According to r²SCAN, LaCoH6 (R-3m) has a ΔH$_f$ of -0.4 eV per atom. According to HSE06, α-lithium metagallate (R$\bar{3}$m, no. 166) has an atomic volume of 9 A^3/atom. As measured, LiGaO2 (Pna21) has a volume of 10.75 Å³/atom (diffraction). According to r²SCAN, orthorhombic lithium nitridoferrate(III) (Ibam, no. 72) has an electron effective mass of 4.69 m0. At the HSE06+D3 level, orthorhombic indium monochloride (Cmcm, no. 63) shows a calculated energy band gap of 1.4 eV. According to r²SCAN, rhombohedral LiBaIrH6 (R3m) has a magnetization M of 0.0 Bohr magnetons per atom. At the r2SCAN+rVV10 level, Pd3Zn4 (Immm) shows an atomic volume of 14 A^3/atom. At the r²SCAN level, cubic Rb$_3$AgO (Pm$\bar{3}$m, no. 221) (remark: without LO-TO splitting) shows a top zone-centre optical mode of 166 cm⁻¹. According to r2SCAN+rVV10, Sr3ScSbSe3 (P4/mmm) has a calculated Kane parameter E$_p$ for the transition across the lowest direct bandgap of 2.39 eV. At the HSE06 level, GeP2S (Pmn21) shows a calculated smallest direct band-gap energy E$_g$,dir of 1.04 eV. At the r2SCAN, from the Fermi surface level, hexagonal Lu$_5$Si$_3$ (P6$_3$/mcm, no. 193) shows a mean free-carrier plasma frequency ω$_{pl}$ of 2.09 eV. According to PBEsol, Reuss's bound at 300 K, tetragonal PaBO$_4$ (I4$_1$/amd, no. 141) has a B$_R$ (300 K, PBEsol) of 204 GPa. According to r2SCAN with spin-orbit coupling, rhombohedral KScTe$_2$ (R$\bar{3}$m, no. 166) has an E$_g$ (r2SCAN+SOC) of 0.81 eV.